According to HSE06, Cd3Hg2ZnTe6 (space group Cm, No. 8) (+3% (001) biaxial strain, out-of-plane dimension fixed) has a computed direct gap Eg,dir of 0.716 eV.

According to SOGGA, CeCoNiAs2 (space group P4/nmm) has a formation energy of -0.89 eV/atom.

At the SevenNet-0 (machine-learned potential) level, Nb4Ni3Ir5 (space group Pm, No. 6) (remark: without LO-TO splitting) shows a maximum zone-center phonon frequency (no LO-TO splitting) of 276 cm^-1.

At the HISS level, TaPd (space group R-3m, No. 166) shows a bulk modulus B of 209 GPa.

According to WC, TiMn2 (space group Fd-3m) (spins parallel) has a near-Fermi-level density of states (DOS, window half-width ≈ 0.2 eV) of 1.314 states/eV per atom, a spin polarisation of the electronic states near the Fermi level of 10.51 % and a maximum spin magnetic moment on a single atom of 0.465 μB.

At the PET-OMAD-S (machine-learned potential) level, zincblende ZnS shows an energy difference ΔE with respect to the P63mc phase of -0.51 meV/atom.

According to LDA, ordered SrAgP0.5Sb0.5 (space group P-6m2, No. 187) (external pressure of 2 GPa) has a computed band gap of 0.00 eV.

At the r2SCAN level, Ti4FeCo3 (space group I4/mmm) (I4/mmm order with 42% unlike pairs) (remark: doubtful: it includes the strain energy of another functional's geometry) shows a formation energy of -0.37 eV/atom.

According to SevenNet-l3i5+D3(BJ) (machine-learned potential), In6GaSb7 (space group R3, No. 146) has an average volume per atom of 34.1 Å3/atom.

According to r2SCAN, MgGaAlSe2TeS (space group P1) (remark: doubtful: it includes the strain energy of another functional's geometry) has a formation energy of -0.98 eV/atom.

According to LDA, CaMgCo4 (space group F-43m, No. 216) has a computed band gap of 0.00 eV.

At the r2SCAN level, IrRh2Pt12 (space group I4/m, No. 87) (external pressure of 10 GPa) shows an average volume per atom of 14.6 Å3/atom.

At the r2SCAN level, Ti4Mn3Fe (space group I4/mmm, No. 139) shows an average volume per atom of 12.9 Å3/atom.

In experiments on Ag1.5Cu1.5PS4 (alloy, Pmn21), the band gap is 2.37 eV (diffuse reflectance). According to B1WC, Ag3Cu3P2S8 (space group P1, No. 1) has a computed direct gap Eg,dir of 2.463 eV.

According to MACE-MPA-0 (machine-learned potential), Ti4Pd3Au (space group Pm, No. 6) has a bulk modulus B of 136 GPa.

Experimentally, unstrained ZnTa2O6 (Pbcn) has a volume of 11.32 Å³/atom (diffraction). At the PBEsol level, trirutile ZnTa2O6 (biaxially strained by +1% in the (100) plane) shows an average volume per atom of 11.6 Å3/atom.

According to PBEsol+DMFT, In5MnPt6 (space group Immm, No. 71) has a computed band gap of 0.00 eV.

According to Stillinger-Weber (force field), ordered Zn0.875Hg0.125Se0.875Te0.125 (space group P3m1, No. 156) (+2% [0001] uniaxial strain) has an energy relative to the unstrained structure of 2.368 meV/atom and a uniaxial stress σ (positive in tension) of 1.602 GPa.

At the OFR2 level, Ta8Sn (space group I4/mmm, No. 139) shows a computed band gap of 0.00 eV.

At the PET-OMat-S (machine-learned potential) level, Pb2CdSn2S5 (space group R-3m) (-0.5% biaxial strain in the (0001) plane) shows an average volume per atom of 24.8 Å3/atom.

According to vdW-DF3-opt2, Nb2ReS6 (space group Cm, No. 8) has a near-Fermi-level density of states (DOS, window half-width ≈ 0.2 eV) of 0.429 states/eV per atom.

At the PBEsol level, BaBF5 (space group Pmn21, No. 31) (biaxially strained by +0.5% in the (001) plane) shows an energy relative to the unstrained structure of -0.002 meV/atom and a ⟨σ∥⟩ (tension positive) of 0.435 GPa.

According to SevenNet-l3i5 (machine-learned potential), LiRu3C (space group Pm-3m) (on the lattice of LiFe3C) has a Voigt–Reuss–Hill shear modulus of 156.4 GPa, a Hill Young's modulus EH of 433.8 GPa, an elastic stiffness constant C11 of 1166 GPa, an elastic stiffness constant C12 of 376.5 GPa, an elastic stiffness constant C44 of 74.44 GPa and a Poisson's ratio (Voigt–Reuss–Hill average) of 0.387.

According to PET-OMat-S (machine-learned potential), PdNiSn2 (space group P4mm) (+3% biaxial strain in the (001) plane) has an energy relative to the unstrained structure of 14.09 meV/atom and a ⟨σ∥⟩ (tension positive) of 3.992 GPa.